Pt / DFT-PBEsol / average volume per atom 15.0 Å³ per atom [measured: volume = 15.08 Å³/atom (diffraction)]
wurtzite SnC (P63mc) / DFT-PBE / calculated VBM–CBM gap 1.01 eV
Pt3Au2Cu, (100) film, about 9 Å thick (on the ordered crystal's own axes), with Ni for the outermost Au / DFT-PBE / average distance from each atom to its closest neighbor 2.559 Å / distance between the outermost atomic planes 6.648 Å / distance from a substituted site to the nearest host atom in the film 2.459 Å
ZrN (P63/mmc), (10-10) surface, 5.5 Å film / DFT (r2SCAN) / work function Φ 3.87 eV [measured: ZrN (Fm-3m): work function = 3.9 eV]
NiCu5 (C2/m, No. 12), (110) surface plane, slab thickness = 9.8 Å / DFT (LDA) (remark: doubtful: it includes the strain energy of another functional's geometry) / surface energy per unit area 2.16 J m-2
NbW2MoS8 (P-6m2, No. 187), S-site As (AsS) (site 1 of 4), 1 of 24 replaced / PBE+D3(BJ) (remark: doubtful) / density of states within about 0.4 eV of the Fermi energy 0.279 states/eV per atom
Nb3Mo4 (C2/m), (110) surface, 8.7 Å film / DFT-PBEsol / average distance from each atom to its closest neighbor 2.609 Å / geometric slab thickness excluding atomic radii 7.664 Å / min. internuclear distance 2.502 Å
spinel Zr3N4 / revPBE / calculated VBM–CBM gap 0.62 eV [measured: Zr3N4 (phase not stated): band gap = 2.2 eV (approximate value)]
Zn2PI (P3m1, No. 156), (11-20) surface plane, slab thickness = 4.0 Å / PBE0@PBE / VBM depth below vacuum 6.82 eV
Li4TaBiNb2O12 (C2, No. 5) / DFT-PBEsol / average distance from Ta to its 6 nearest neighbors 1.994 Å / average distance from Bi to its 6 nearest neighbors 2.108 Å
α-SnS (Pnma), (010) surface, 4.0 Å film / DFT (LDA) / VBM depth below vacuum 5.41 eV [measured: SnS (Pnma): ionisation energy = 4.71 eV (single crystal, 300 K, XPS)]
As4S3Se3 (Cm, No. 8), two-dimensional structure, 1L / DFT (LDA) / VBM depth below vacuum 5.25 eV
Li2TaNbO6 (R3, No. 146) / DFT-PBEsol / calculated VBM–CBM gap 4.13 eV
Li16Nb2N8O (R-3, No. 148), neutral vacancy on the N sublattice (VN) (site 1 of 2), 27-atom cell, chemical potentials of the pure elements / DFT-PBEsol (remark: doubtful: it includes the strain energy of another functional's geometry) / energy of formation 4.29 eV
Ga3Al2P5 (R3m, No. 160), (11-20) surface plane, slab thickness = 7.8 Å / WC (remark: doubtful: it includes the strain energy of another functional's geometry) / surface energy per unit area 0.94 J m-2
rock-salt AgCl (Fm-3m), (001) surface, 21.8 Å film / PW91 / electron affinity 4.34 eV [measured: AgCl (Fm-3m): electron affinity = 3 eV]
La3Ga (Pm-3m), (111) surface, 8.6 Å film / DFT-PBE / surface energy per unit area 0.73 J m-2
Hf3ZrS8 (P2/m, No. 10), two-dimensional structure, 2 monolayers / PBE+D3(BJ) / VBM depth below vacuum 6.34 eV
NaKCl2 (P4/mmm, No. 123) / DFT-PBEsol / bulk modulus 22 GPa
BaCaTiNbO6 (P4mm, No. 99) / DFT (LDA) / density of states within about 0.4 eV of the Fermi energy 0.211 states/eV per atom
CdZnSeTe (R3m, No. 160), (11-20) surface plane, slab thickness = 4.3 Å / WC / electron affinity 3.52 eV
K2GeF6 (P-3m1, No. 164) / DFT (LDA) / E_form -2.97 eV atom⁻¹ [measured: formation enthalpy = -2.998 eV/atom (298 K)]
Sn2Si3C4Ge (R3m) / MACE-MPA-0 (machine-learned potential) / E_form 0.41 eV atom⁻¹
HfZrO4 (P2_1/m, No. 11), (010) surface plane, slab thickness = 7.1 Å / DFT-PBE (remark: doubtful: it includes the strain energy of another functional's geometry) / surface energy per unit area 1.02 J m-2
Cd3SSeTe (Cm, No. 8) / DFT-PBEsol / min. internuclear distance 2.529 Å
WMoIrCu5 (Amm2, No. 38) / vdW-DF-cx (remark: doubtful: it includes the strain energy of another functional's geometry) / E_form 0.24 eV atom⁻¹
rock-salt BaSe (Fm-3m), (001) surface, 16.4 Å film / PBEsol+SOC / VBM depth below vacuum 4.11 eV [measured: BaSe (cubic, Fm-3m): ionisation energy = 4.7 eV (298 K, photoelectric threshold)]
Sc3InN4 (R-3m), (11-20) surface, 8.0 Å film / DFT-PBE (remark: doubtful: it includes the strain energy of another functional's geometry) / surface energy per unit area 2.44 J m-2
HfTaN2 (P-6m2, No. 187), (11-20) surface plane, slab thickness = 7.5 Å / DFT (r2SCAN) / average distance from each atom to its closest neighbor 2.112 Å / geometric slab thickness excluding atomic radii 6.031 Å / min. internuclear distance 2.001 Å
InAlN2 (Cm, No. 8) / DFT-PBE / average distance from Al to its 4 nearest neighbors 1.937 Å
B20 NiSi (P2_13, No. 198), (001) surface plane, slab thickness = 8.9 Å / DFT-PBEsol / surface energy per unit area 1.08 J m-2
MnP-type PdSi (Pnma, No. 62), neutral vacancy on the Pd sublattice (VPd), 32-atom host supercell / LAK / density of states within about 0.4 eV of the Fermi energy 0.249 states/eV per atom